According to PET-OMat-S (machine-learned potential), Er$_{3}$PbB (Pm$\bar{3}$m, no. 221) has a shear modulus (Hill average) of 55.26 GPa, a Young's modulus (Hill average) of 129.2 GPa, an elastic constant C11 of 153.4 GPa, an elastic constant C12 of 20.87 GPa, an elastic constant C44 of 48.95 GPa and a Poisson's ratio (Hill average) of 0.169.
At the DFT (r2SCAN) level, LuHOSe (P2$_{1}$/m, no. 11) shows a shear modulus (Hill average) of 34.78 GPa, a Young's modulus (Hill average) of 90.39 GPa, a Poisson's ratio (Hill average) of 0.299, a longitudinal speed of sound in a polycrystal of 4.144 km/s and a transverse speed of sound in a polycrystal of 2.218 km/s.
According to DFT (PBEsol), Ba$_{2}$VO$_{3}$ (C2/m, no. 12) has a shear modulus (Hill average) of 54.33 GPa, a Young's modulus (Hill average) of 139.2 GPa, a highest zone-centre vibration of the computed cell of 402.2 cm⁻¹, a largest spin moment on one atom of 2.072 μB, a Poisson's ratio (Hill average) of 0.281 and a longitudinal speed of sound in a polycrystal of 5.175 km/s.
According to SevenNet-0+D3(BJ) (machine-learned potential), Hf$_{4}$O$_{4}$TeS$_{3}$ (I4mm, no. 107) has a shear modulus (Hill average) of 37.63 GPa, a Young's modulus (Hill average) of 93.39 GPa, an elastic constant C11 of 201.0 GPa, an elastic constant C12 of 43.83 GPa, an elastic constant C13 of 26.27 GPa and an elastic constant C33 of 54.49 GPa.
At the MACE-MPA-0 (machine-learned potential) level, Cs$_{2}$MgPb (Cmcm, no. 63) shows a shear modulus (Hill average) of 6.59 GPa, a Young's modulus (Hill average) of 16.66 GPa, a Poisson's ratio (Hill average) of 0.263, a longitudinal speed of sound in a polycrystal of 2.217 km/s, a transverse speed of sound in a polycrystal of 1.257 km/s and an elastic Debye temperature of 113.3 K.
At the DFT (r2SCAN) level, Nb$_{4}$Ta$_{3}$Mo$_{2}$ (P$\bar{3}$m1, no. 164) shows a shear modulus (Hill average) of 46.47 GPa, a Young's modulus (Hill average) of 129.5 GPa, an elastic constant C11 of 259.5 GPa, an elastic constant C12 of 161.3 GPa, an elastic constant C13 of 179.7 GPa and an elastic constant C33 of 271.2 GPa.
At the DFT-LDA level, SiH4 (I-43m) shows a shear modulus (Hill average) of 3.93 GPa, a Young's modulus (Hill average) of 10.29 GPa, an elastic constant C11 of 9.63 GPa, an elastic constant C12 of 8.63 GPa and an elastic constant C44 of 10.82 GPa.
At the SevenNet-0 (machine-learned potential) level, CdGa$_{4}$P$_{4}$Se (Cm, no. 8) shows a shear modulus (Hill average) of 25.24 GPa, a Young's modulus (Hill average) of 67.20 GPa, an elastic constant C11 of 103.2 GPa, an elastic constant C12 of 47.27 GPa, an elastic constant C13 of 44.75 GPa and an elastic constant C33 of 117.3 GPa.
At the SevenNet-l3i5 (machine-learned potential) level, Hf6ZrTiO2 (P4/mmm) shows a shear modulus (Hill average) of 40.85 GPa, a Young's modulus (Hill average) of 110.0 GPa, an elastic constant C11 of 171.6 GPa, an elastic constant C12 of 110.1 GPa, an elastic constant C13 of 91.42 GPa and an elastic constant C33 of 154.6 GPa.
According to MACE-MPA-0 (machine-learned potential), WCr$_{2}$PtN (P4/mmm, no. 123) has a shear modulus (Hill average) of 127.0 GPa, a Young's modulus (Hill average) of 326.0 GPa, a Poisson's ratio (Hill average) of 0.283, a longitudinal speed of sound in a polycrystal of 5.589 km/s, a transverse speed of sound in a polycrystal of 3.075 km/s and an elastic Debye temperature of 442.2 K.
At the PET-OMAD-S (machine-learned potential) level, Ag5Al2 (C2/c) shows a shear modulus (Hill average) of 35.89 GPa, a Young's modulus (Hill average) of 97.04 GPa, a Poisson's ratio (Hill average) of 0.352, a longitudinal speed of sound in a polycrystal of 4.248 km/s, a transverse speed of sound in a polycrystal of 2.030 km/s and an elastic Debye temperature of 268.8 K.
According to EAM (force field), CoAg$_{5}$ (P4/mmm, no. 123) has a shear modulus (Hill average) of 37.26 GPa, a Young's modulus (Hill average) of 100.7 GPa, an elastic constant C11 of 181.4 GPa, an elastic constant C12 of 65.39 GPa, an elastic constant C13 of 98.06 GPa and an elastic constant C33 of 130.2 GPa.
At the EAM (force field) level, Al$_{5}$PtCo$_{2}$ (I4/mmm, no. 139) (remark: doubtful: it relaxed to a cell whose proportions differ from the given one's by over 8%) shows a shear modulus (Hill average) of 48.11 GPa, a Young's modulus (Hill average) of 129.4 GPa, an elastic constant C11 of 185.8 GPa, an elastic constant C12 of 117.0 GPa, an elastic constant C13 of 118.2 GPa and an elastic constant C33 of 173.7 GPa.
At the DFT (PBEsol) level, Sr2CdSb2 (Cmc21) shows a shear modulus (Hill average) of 19.39 GPa, a Young's modulus (Hill average) of 48.81 GPa, a Poisson's ratio (Hill average) of 0.259, a longitudinal speed of sound in a polycrystal of 3.321 km/s and a transverse speed of sound in a polycrystal of 1.895 km/s.
At the SevenNet-l3i5 (machine-learned potential) level, ZrPtSi (P$\bar{6}$2m, no. 189) shows a shear modulus (Hill average) of 61.76 GPa, a Young's modulus (Hill average) of 166.8 GPa, an elastic constant C11 of 267.2 GPa, an elastic constant C12 of 148.0 GPa, an elastic constant C13 of 148.6 GPa and an elastic constant C33 of 244.6 GPa.
At the DFT (r2SCAN) level, Ir$_{3}$Co$_{2}$ (Cmmm, no. 65) (remark: doubtful) shows a shear modulus (Hill average) of 157.8 GPa, a Young's modulus (Hill average) of 402.0 GPa, a Poisson's ratio (Hill average) of 0.274, a longitudinal speed of sound in a polycrystal of 5.344 km/s, a transverse speed of sound in a polycrystal of 2.981 km/s and an elastic Debye temperature of 420.3 K.
According to PET-OMat-S (machine-learned potential), Pd$_{5}$Ag$_{4}$ (I4/mmm, no. 139) has a shear modulus (Hill average) of 42.01 GPa, a Young's modulus (Hill average) of 113.6 GPa, an elastic constant C11 of 198.9 GPa, an elastic constant C12 of 74.70 GPa, an elastic constant C13 of 112.5 GPa and an elastic constant C33 of 158.0 GPa.
At the PET-OMAD-S (machine-learned potential) level, LiAlSiS$_{4}$ (I$\bar{4}$, no. 82) shows a shear modulus (Hill average) of 15.39 GPa, a Young's modulus (Hill average) of 39.66 GPa, an elastic constant C11 of 51.29 GPa, an elastic constant C12 of 12.05 GPa, an elastic constant C13 of 28.44 GPa and an elastic constant C33 of 43.06 GPa.
At the PET-OMat-S (machine-learned potential) level, V$_{9}$Cu (Cmmm, no. 65) shows a shear modulus (Hill average) of 30.61 GPa, a Young's modulus (Hill average) of 86.45 GPa, a Poisson's ratio (Hill average) of 0.412, a longitudinal speed of sound in a polycrystal of 5.607 km/s, a transverse speed of sound in a polycrystal of 2.166 km/s and an elastic Debye temperature of 308.7 K.
At the PET-MAD-S 1.6 (machine-learned potential) level, Au$_{2}$CdGeSe$_{3}$Te (Cm, no. 8) shows a shear modulus (Hill average) of 12.35 GPa, a Young's modulus (Hill average) of 32.79 GPa, a Poisson's ratio (Hill average) of 0.327, a longitudinal speed of sound in a polycrystal of 2.561 km/s, a transverse speed of sound in a polycrystal of 1.298 km/s and an elastic Debye temperature of 144.9 K.
As measured, MgSiO3 (Pnma) has a shear modulus of 172.9 GPa (polycrystal, Brillouin scattering). As measured, MgSiO3 (orthorhombic) has a Poisson's ratio of 0.216 (single crystal, 298 K, Hill average from single-crystal elastic constants, Brillouin scattering). As measured, MgSiO3 (perovskite, Pnma) has a longitudinal speed of sound of 10.94 km/s (298 K, isotropic average) and a transverse speed of sound of 6.69 km/s (298 K, isotropic average). As measured, MgSiO3 (phase not stated) has a Young's modulus of 90 GPa (ceramic). According to DFT (PBEsol), magnesium metasilicate post-perovskite has a shear modulus (Hill average) of 122.2 GPa, a Young's modulus (Hill average) of 307.9 GPa, a Poisson's ratio (Hill average) of 0.260, a longitudinal speed of sound in a polycrystal of 9.607 km/s and a transverse speed of sound in a polycrystal of 5.475 km/s.
According to PET-OMat-S (machine-learned potential), LaIrSiP (P4/nmm) has a shear modulus (Hill average) of 64.27 GPa, a Young's modulus (Hill average) of 160.4 GPa, an elastic constant C11 of 218.3 GPa, an elastic constant C12 of 97.32 GPa, an elastic constant C13 of 40.32 GPa and an elastic constant C33 of 179.2 GPa.
According to PET-OMat-S (machine-learned potential), La$_{2}$Li$_{3}$AlPb$_{4}$ (P$\bar{4}$m2, no. 115) has a shear modulus (Hill average) of 23.96 GPa, a Young's modulus (Hill average) of 60.62 GPa, an elastic constant C11 of 72.19 GPa, an elastic constant C12 of 32.18 GPa, an elastic constant C13 of 28.47 GPa and an elastic constant C33 of 65.46 GPa.
At the SevenNet-0 (machine-learned potential) level, Ca$_{2}$Hf$_{2}$Ni$_{11}$Pd (I4/mmm, no. 139) shows a shear modulus (Hill average) of 54.91 GPa, a Young's modulus (Hill average) of 146.4 GPa, an elastic constant C11 of 219.8 GPa, an elastic constant C12 of 91.35 GPa, an elastic constant C13 of 124.8 GPa and an elastic constant C33 of 199.4 GPa.
At the SevenNet-l3i5 (machine-learned potential) level, Ti$_{2}$Co$_{2}$Cu$_{2}$GaAl (P$\bar{4}$m2, no. 115) (remark: doubtful: it relaxed to a cell whose proportions differ from the given one's by over 8%) shows a shear modulus (Hill average) of 30.00 GPa, a Young's modulus (Hill average) of 84.29 GPa, an elastic constant C11 of 202.1 GPa, an elastic constant C12 of 96.70 GPa, an elastic constant C13 of 144.6 GPa and an elastic constant C33 of 154.5 GPa.
According to SevenNet-0 (machine-learned potential), SrCoSb (P63/mmc) has a shear modulus (Hill average) of 20.94 GPa, a Young's modulus (Hill average) of 55.15 GPa, an elastic constant C11 of 93.84 GPa, an elastic constant C12 of 52.72 GPa, an elastic constant C13 of 30.19 GPa and an elastic constant C33 of 60.08 GPa.
At the SevenNet-l3i5 (machine-learned potential) level, Cs$_{4}$NiPtSe$_{4}$ (Cm, no. 8) shows a shear modulus (Hill average) of 8.81 GPa, a Young's modulus (Hill average) of 22.96 GPa, a Poisson's ratio (Hill average) of 0.303, a longitudinal speed of sound in a polycrystal of 2.421 km/s, a transverse speed of sound in a polycrystal of 1.286 km/s and an elastic Debye temperature of 131.6 K.
According to PET-OMat-S (machine-learned potential), HfV$_{2}$In (P4/mmm, no. 123) (remark: not the ground state) has a shear modulus (Hill average) of 44.30 GPa, a Young's modulus (Hill average) of 116.9 GPa, an elastic constant C11 of 153.6 GPa, an elastic constant C12 of 81.81 GPa, an elastic constant C13 of 96.09 GPa and an elastic constant C33 of 119.9 GPa.
According to PET-OMat-S (machine-learned potential), Sc2GeTe (I-42d) has a shear modulus (Hill average) of 4.90 GPa, a Young's modulus (Hill average) of 14.18 GPa, an elastic constant C11 of 44.86 GPa, an elastic constant C12 of 41.77 GPa, an elastic constant C13 of 40.62 GPa and an elastic constant C33 of 58.38 GPa.
According to MACE-MPA-0 (machine-learned potential), Ru$_{2}$Ni (Cmcm, no. 63) has a shear modulus (Hill average) of 135.8 GPa, a Young's modulus (Hill average) of 349.3 GPa, a Poisson's ratio (Hill average) of 0.286, a longitudinal speed of sound in a polycrystal of 6.408 km/s, a transverse speed of sound in a polycrystal of 3.506 km/s and an elastic Debye temperature of 494.1 K.
At the PET-OMat-S (machine-learned potential) level, Ta$_{2}$PdNi$_{3}$Al$_{2}$ (P3m1, no. 156) shows a shear modulus (Hill average) of 82.61 GPa, a Young's modulus (Hill average) of 215.6 GPa, an elastic constant C11 of 294.2 GPa, an elastic constant C12 of 134.2 GPa, an elastic constant C13 of 116.0 GPa and an elastic constant C33 of 340.4 GPa.
According to DFT (PBEsol), In$_{4}$P$_{2}$BiSb (Pmm2, no. 25) has a shear modulus (Hill average) of 21.09 GPa, a Young's modulus (Hill average) of 55.44 GPa, a Poisson's ratio (Hill average) of 0.314, a longitudinal speed of sound in a polycrystal of 3.662 km/s, a transverse speed of sound in a polycrystal of 1.905 km/s and an elastic Debye temperature of 203.3 K.